We ran rev-vdW-DF2 on Ga2O3 [Pnma] and found that its mean atomic volume is 11.6 Å³/atom. Measurements on Ga2O3 (C2/m) find a volume of 10.44 Å³/atom (273 K, diffraction).
We ran PET-OMat-S (machine-learned potential) on tetragonal NbMo₈ [I4/mmm] and found that its min. optical phonon freq. at Γ (imag. as negative) is 135.6 cm^-1.
We ran WC on hexagonal ordered Ta₀.₅Nb₀.₅Pd₃ [P-6m2] and found that its DOS within ~0.2 eV of E_F is 0.525 states/eV per atom.
We ran r²SCAN on Cu3S2Se [R3m] and found that its elastic stiffness constant C33 is 145.0 GPa, its elastic stiffness constant C44 is 17.21 GPa, its ν_H is 0.406, its longitudinal wave velocity of the polycrystalline aggregate is 4.624 km/s, its isotropic aggregate V_S is 1.844 km/s and its Debye temperature Θ_D from the average sound velocity is 236.6 K.